Simulation summary

LiMnPO₄·6H₂O (#161) by r²SCAN+U+rVV10 (remark: the magnetic order is undecided) => magnetization M 0.20 μB/atom
FeGa₃S₆ (#1) by r2SCAN => calculated density 3.45 g/cc, decomposition energy (negative if stable) 45 meV atom⁻¹, cohesive energy 3.79 eV/atom
MgBeF₄ (#141) by r2SCAN => magnetization M 0.00 μB/atom
LiCeMn4 (F222) by r2SCAN => maximum local magnetic moment 3.84 μB, μ_0M_s 0.00 T, abs((N_↑ − N_↓)/(N_↑ + N_↓)) at EF 0.0 %
lanthanum orthoborate (LaBO₃) (#160) by r2SCAN => volume per atom 12.2 Å^3/atom; vs measured: LaBO3 (Pnma): volume = 12.52 Å³/atom (diffraction)
K₄IrO₅ (#79) by r2SCAN => volume per atom 17.4 Å^3/atom
Ba2CaTeO6 (Fm-3m) by G0W0 with the Bethe-Salpeter equation (from r²SCAN) => calculated optical band gap (G0W0-BSE) 5.26 eV, lowest zero-momentum exciton energy EX (G0W0/BSE) 5.26 eV, calculated exciton binding energy included in the optical gap 0.70 eV
Pb₃WO₆ (#160), non-spin-polarized by r2SCAN => calculated density 8.55 g/cc, cohesive energy 5.01 eV/atom
CsFeF4 (I41/a) by r2SCAN => maximum local magnetic moment 3.80 μB, μ_0M_s 0.00 T, lowest energy among non-FM spin configurations, referenced to FM -1 meV per magnetic atom
vacancy-ordered double perovskite cesium hexaiodozirconate by r²SCAN+rVV10 => E_f -1.47 eV/atom
Cs₄PdSn₄ (#137) by PBE => volume per atom 45.3 Å^3/atom
molybdenum(III) iodide (MoI₃) (#193) by r²SCAN+U+rVV10 => E_f -0.47 eV/atom; vs measured: MoI3 (phase not stated): formation enthalpy = -113 kJ/mol